{"formula": "tetragonal BaZn₁₂", "sg": "No. 139", "xc": "r²SCAN", "volume [Å³ per atom]": 16.7}
{"formula": "tetragonal RbRh₂Sb₂", "sg": "No. 139", "xc": "r2SCAN+rVV10", "magnetic moment [μB per atom]": 0.00}
{"formula": "La3ScO6", "sg": "R-3", "xc": "r²SCAN", "density [g/cm³]": 5.61, "energy above competing phases [meV/atom]": 44, "cohesive energy [eV/atom]": 7.00}
{"formula": "tetragonal cadmium telluromolybdate (CdMoTeO₆)", "sg": "No. 113", "xc": "r2SCAN+D4", "volume [Å³ per atom]": 14.0, "observed": "volume = 14.07 Å³/atom (293 K, diffraction)"}
{"formula": "MgHf3N4", "sg": "Pm-3m", "case": "(100) surface", "xc": "r²SCAN", "adsorption energy of whole H2O in r2SCAN [eV]": -0.78}
{"formula": "monoclinic Ge₂O₆V", "sg": "No. 15", "case": "(110) surface plane", "xc": "r2SCAN+U", "adsorption energy of H2O on a metal or metalloid ion [eV]": -0.98, "adsorption energy of NH3 on a metal or metalloid ion [eV]": -0.92, "adsorption energy of H2O on a metal or metalloid ion less that of NH3 [eV]": -0.06}
{"formula": "rhombohedral KNbO3", "sg": "R3m", "xc": "r²SCAN", "volume [Å³ per atom]": 13.0, "observed": "KNbO3 (P4mm): volume = 12.98 Å³/atom (diffraction)"}
{"formula": "TbAsO4", "sg": "I41/amd", "xc": "r²SCAN", "density [g/cm³]": 6.23, "energy above competing phases [meV/atom]": -236}
{"formula": "Cd7ZnTe8", "sg": "F-43m", "case": "(210) surface", "xc": "r²SCAN", "surface energy [J/m²]": 0.45}
{"formula": "rhombohedral B₄Ni", "sg": "No. 166", "case": "(01-12) surface plane, no spin", "xc": "r2SCAN+rVV10", "work function [eV]": 5.11}
{"formula": "orthorhombic AuGdMg₂", "sg": "No. 63", "xc": "r²SCAN", "volume [Å³ per atom]": 23.1}
{"formula": "monoclinic O₆₄SbSi₃₁", "sg": "No. 5", "xc": "r²SCAN", "formation energy [eV per atom]": -2.94}
{"formula": "orthorhombic AlCa₃Sb₃", "sg": "No. 62", "xc": "r²SCAN", "volume [Å³ per atom]": 29.7}
{"formula": "orthorhombic BPd₃", "sg": "No. 62", "case": "(001) surface plane", "xc": "r²SCAN", "adsorption energy of whole H2S in r2SCAN [eV]": -0.75}
{"formula": "hexagonal BaCu₂Pd₃", "sg": "No. 191", "case": "(21-32) surface plane", "xc": "r2SCAN+rVV10", "work function [eV]": 3.72}
{"formula": "orthorhombic sodium niobate (NaNbO₃)", "sg": "No. 62", "case": "(011) surface plane", "xc": "r²SCAN", "ionization energy [eV]": 6.11}